First-principles data

| formula | symmetry | system | method | remark | result | expt. |
|---|---|---|---|---|---|---|
| tetragonal ZrHfO4 | P-4m2, no. 115 | neutral zirconium monovacancy, 24-atom simulation cell | HSE06@PBE | - | calculated widest gap near the Fermi level 3.246 eV; calculated gap between filled and empty levels 1.573 eV; net spin moment of the cell 4 μB; largest spin moment on one atom 0.406 μB | - |
| ZrTiO4 | C2/m | (100) surface, 5.1 Å film | PBEsol | - | electron affinity 3.53 eV | - |
| Sc3Ga2N5 | C2/m | (100) surface, 18.0 Å film | PET-OMAD-S+D3(BJ) (machine-learned potential) | - | surface energy 3.33 J/m² | - |
| trigonal SnGe2SeTe2 | P3m1, no. 156 | neutral tellurium-on-germanium antisite (next to 6 Te), 24 atoms per supercell, pure elements as reference | r2SCAN | doubtful: it includes the strain energy of another functional's geometry | formation energy 1.45 eV | - |
| monoclinic HfTiV2O8 | Cm, no. 8 | neutral vanadium monovacancy (5-fold site), 36-atom simulation cell | r2SCAN | - | net spin moment of the cell 1 μB; largest spin moment on one atom 0.579 μB | - |
| trigonal GaAlNP (11-20) | P3m1, no. 156 | slab thickness = 3.5 Å | MS2 | doubtful: it includes the strain energy of another functional's geometry | surface energy 0.41 J/m² | - |
| trigonal Ga2AlP2As | P3m1, no. 156 | tin on the phosphorus site (next to 1 Al and 3 Ga), 25% Sn-doped | r2SCAN | doubtful | net spin moment of the cell 0.306 μB; largest spin moment on one atom 0.078 μB | - |
| B20 CoGe | P213 | (001) surface, 7.0 Å film | LDA | - | calculated band gap 0.00 eV | bulk CoGe (P213): band gap = 0 eV (metallic, no gap) |
| tetragonal lead(II) oxide | - | 2D form, 2-layer stack | LDA | - | ionization energy 4.59 eV | - |
| rhombohedral HfZr | R-3m, no. 166 | - | PBE | - | lattice constant a 3.187 Å; lattice constant c 15.62 Å | - |
| cubic Al3GaP4 | P-43m, no. 215 | neutral interstitial phosphorus, 32-atom simulation cell | r2SCAN | - | net spin moment of the cell 0.996 μB; largest spin moment on one atom 0.135 μB | - |
| trigonal ScInGaN3 | P3m1, no. 156 | neutral interstitial gallium, 24 atoms per supercell, pure elements as reference | r2SCAN | doubtful: it includes the strain energy of another functional's geometry | formation energy 5.00 eV | - |
| rhombohedral MnBi2Se2Te2 | R-3m, no. 166 | 2D form, 2-layer stack | MACE-MPA-0+D3(BJ) (machine-learned potential) | - | cleavage energy 0.49 J/m² | - |
| Bi4S4BrCl3 | Pm | - | PBE+D3 | - | electron effective mass 0.49 electron masses | - |
| orthorhombic TiVSi4 (010) | Amm2, no. 38 | slab thickness = 5.2 Å | PBEsol | - | density of states within about 0.2 eV of the Fermi level 0.729 states/eV per atom | - |
| cubic Hf3GeO8 | P-43m, no. 215 | yttrium on the hafnium site, site fraction 1/6 | PBE | - | largest spin moment on one atom 0.086 μB | - |